crystal & symmetry & case & theory & remark & result & lab value \\
\hline
Se & P3121 & +1.5% biaxial strain in the (0001) plane & PBE+D3(BJ) & - & strain normal to the (0001) plane -0.790 % & - \\
pyrochlore cadmium pyrotantalate & - & +3% biaxial strain in the (110) plane & GGA-PBEsol & - & volume 13 Å³/atom & unstrained Cd2Ta2O7 (Fd-3m): volume = 12.71 Å³/atom (diffraction) \\
ordered MgCl$_{1.5}$Br$_{0.5}$ & P3m1 & - & PET-MAD-S 1.6+D3(BJ) (machine-learned potential) & without LO-TO splitting & highest zone-center phonon frequency 385 cm-1 & - \\
BiO$_3$V & P4mm & - & GGA-PBE & - & density of states within about 0.2 eV of the Fermi level 0.404 states/eV per atom; spin polarisation near the Fermi level 83.91 % & - \\
iron digermanide (FeGe$_2$) & P4/mmm & - & MACE-MPA-0 (machine-learned potential) & - & bulk modulus 138 GPa & - \\
Nb2Sn2S5Se3 & Cm & - & rev-vdW-DF2 & doubtful: the average over energy may be far from the value at the Fermi level itself, and can even change the other way & density of states within about 0.4 eV of the Fermi level 0.367 states/eV per atom & - \\
ordered Cd$_{0.5}$Zn$_{0.5}$Se & R3m & - & GGA-PBEsol & - & volume 25 Å³/atom & - \\
NbO$_6$RuSr$_2$ & I4/m & -2% uniaxial strain along [110] & GGA-PBE & - & density of states within about 0.2 eV of the Fermi level 0.311 states/eV per atom; spin polarisation near the Fermi level -83.49 %; largest spin moment on one atom 0.796 μB & - \\
BaSnZr2O6 & Pmm2 & +0.5% biaxial strain in the (001) plane & r²SCAN & - & volume 15 Å³/atom & - \\
CaCeFe$_2$O$_6$ & R32 & at 2 GPa & GGA-PBEsol & - & lattice constant a 5.359 Å; lattice constant c 12.69 Å; density 6.124 g/cm³; mean distance to the nearest neighbour 1.987 Å & - \\
Ge$_5$PbSi$_4$ & I-4m2 & - & GFN1-xTB (tight binding) & - & shear modulus (Hill average) 30.95 GPa; Young's modulus (Hill average) 80.79 GPa; elastic constant C11 116.1 GPa; elastic constant C12 36.28 GPa; elastic constant C13 53.98 GPa & - \\
SSe$_5$Sn$_3$ & P3m1 & - & rev-vdW-DF2 & - & density 5.617 g/cm³; mean distance to the nearest neighbour 2.716 Å; lattice constant a 3.836 Å; lattice constant c 18.17 Å; mean distance from the Sn site to its 6 nearest neighbours 2.721 Å & - \\